tetragonal strontium titanate was studied in r²SCAN (remark: without LO-TO splitting), where its highest Γ-point phonon frequency equals 835 cm-1. Experiment gives SrTiO3 (cubic perovskite, Pm-3m) a highest zone-centre phonon of 546 cm⁻¹ (earlier experimental reports).
hexagonal yttrium orthoferrite (space group P63/mmc, #194) (under biaxial strain of +4.5% in the (0001) plane) was studied in HSE (remark: not the ground state), where its calculated band gap equals 2.0 eV. When YFeO3 (Pnma) is measured, the band gap is 2.58 eV (indirect, n-type).
GePb (space group F-43m, #216) was studied in vdW-DF-cx, where its bulk modulus equals 39 GPa.
Ba2AlTaO6 (space group P4/mmm) (-2% biaxial strain in the (001) plane) was studied in GGA-PBEsol (remark: doubtful), where its me* equals 0.40 m_0.
Mo2SSe2Te (space group P3m1, #156) (P3m1-type order, 23% pairs of dissimilar atoms) was studied in PBE+D3(BJ), where its E − E(P3m1 order, 31% unlike pairs) equals -6.961 meV per atom.
Al4CdCo (space group Pmma, #51) was studied in GGA-PBE, where its calculated band gap equals 0.0 eV.
Within LDA, Cd2SSe (space group R-3m) is found to have a V/N of 20 Å3/atom.
zinc-blende GaP (space group F-43m) was studied in r²SCAN, where its calculated band gap equals 1.9 eV. In experiments on it, the band gap is 2.25 eV (p-type).
ordered Cd0.8Zn0.2O (space group I4/mmm, #139) was studied in GGA-PBE (remark: doubtful), where its density of states within about 0.2 eV of the Fermi energy equals 0.050 states/eV per atom.
HfC (space group P63mc) (-1% biaxial strain in the (0001) plane) was studied in GGA-PBE, where its V/N equals 16 Å3/atom.
Within GGA-PBE, ordered InSb0.25As0.75 (space group Cmmm, #65) is found to have a density of states within about 0.2 eV of the Fermi energy of 0.579 states/eV per atom.
Pd5Ge2Si3 (space group C2/m) was studied in MACE-MPA-0 (machine-learned potential), where its V/N equals 16 Å3/atom.
Within MS2, Ge2Se3Sn (space group Immm, #71) (remark: doubtful: it includes the strain energy of another functional's geometry) is found to have an E_form of -0.2 eV atom⁻¹.
Within HSE06@PBE, Sn2S3Se (space group Ima2) (+1% biaxial strain in the (001) plane, other dimensions held) is found to have a calculated band gap of 1.5 eV.
ordered GaAs0.8Sb0.2 (space group Cm, #8) (ε_[010] = -1.5%, uniaxial) was studied in GGA-PBEsol (remark: doubtful: the gap is so narrow that the bands may be crossed or inverted), where its calculated band gap equals 0.1 eV.
NaNbO6Sc2 (space group P4mm, #99) was studied in SevenNet-l3i5 (machine-learned potential), where its V/N equals 14 Å3/atom.